Simulation summary

| formula | space group | case | method | calculated band gap [eV] | experiment |
|---|---|---|---|---|---|
| La3Ni4Si2 (lanthanum nickel silicide) | C2/m | (0 1 0) slab, film thickness 6.0 Å | PBEsol | 0.00 | - |
| Y-Hf-Ir compound Y2Hf2Ir3 | R-3m | (10-11) slab, film thickness 3.9 Å | HSE06 | 0.00 | - |
| Mg-Y-Zn compound MgYZn | P-62m | - | HSE06 | 0.00 | - |
| HfTe5 (hafnium telluride) | Cm | two-dimensional crystal, 1L | HSE06+D3 | 0.81 | bulk HfTe5 (Cmcm): band gap 0.03 eV (single crystal, 185 K, ARPES) |